First-principles data

DFT (PBEsol) predicts that In5GaN2P2As2 [P1] has a volume of 21 Å³ per atom. DFT (PBEsol) gives LuTaN2 [P63/mmc] a volume of 11 Å³ per atom. r2SCAN meta-GGA predicts that KNa2Ag3SbP [R3m] has a volume of 25 Å³ per atom. EAM (force field) predicts that MgPd2Ag [Fm-3m] has a volume of 17 Å³ per atom. r²SCAN+D3(BJ) gives AlZn3 [R-3m] a volume of 15 Å³ per atom. SevenNet-l3i5+D3(BJ) (machine-learned potential) predicts that AsOF [P-1] has a volume of 16 Å³ per atom. r²SCAN+SOC gives SrZrCu2 [P4/mmm] a volume of 21 Å³ per atom. DFT-LDA predicts that cobalt digermanide [Cmce] (-1.5% (100) biaxial strain) has a volume of 13 Å³ per atom. PET-OMat-S (machine-learned potential) predicts that Ga2SnTe [I-42d] has a volume of 31 Å³ per atom. r2SCAN meta-GGA predicts that GaPSe3Te [P1] has a volume of 29 Å³ per atom. MS1 gives Cs3F2Cl [P-3m1] a volume of 33 Å³ per atom. BEEF-vdW predicts that HfNb3CN3 [Pm-3m] has a volume of 11 Å³ per atom. HSE06 hybrid DFT gives CaLa2TiO6 [R-3] a volume of 14 Å³ per atom. r2SCAN meta-GGA gives Y2ZrN3 [P-3m1] (at 4 GPa) a volume of 13 Å³ per atom. vdW-DF2 predicts that Mg2Cd3SSe4 [R3m] (-1.5% biaxial strain in the (0001) plane) has a volume of 29 Å³ per atom. PET-MAD-S 1.6 (machine-learned potential) predicts that famatinite Cu3SbS4 [I-42m] (+1.6% biaxial strain in the (100) plane) has a volume of 20 Å³ per atom. Measurements on unstrained Cu3SbS4 (I-42m) find a volume of 19.49 Å³/atom (diffraction). HSEsol+SOC predicts that La4Zn3Ga [R-3m] has a volume of 26 Å³ per atom. MS-PBEl gives Ti2PtAu [P4/mmm] a volume of 16 Å³ per atom. r2SCAN meta-GGA predicts that BaMgN4 [C2] has a volume of 15 Å³ per atom. Tersoff (force field) gives zinc-blende beryllium oxide (at 8 GPa) a volume of 7 Å³ per atom. When BeO (P63mc) at ambient pressure is measured, the volume is 6.90 Å³/atom (diffraction). r2SCAN meta-GGA gives HfTiNbZn [P4mm] a volume of 18 Å³ per atom. Stillinger-Weber (force field) gives Hg4Zn2S3Se3 [P3m1] (-2.25% (0001) biaxial strain) a volume of 24 Å³ per atom. DFT (PBEsol) gives YHfIr2Al [I-4m2] a volume of 19 Å³ per atom. DFT (PBEsol) predicts that GaSb2BAs4 [P3m1] has a volume of 24 Å³ per atom.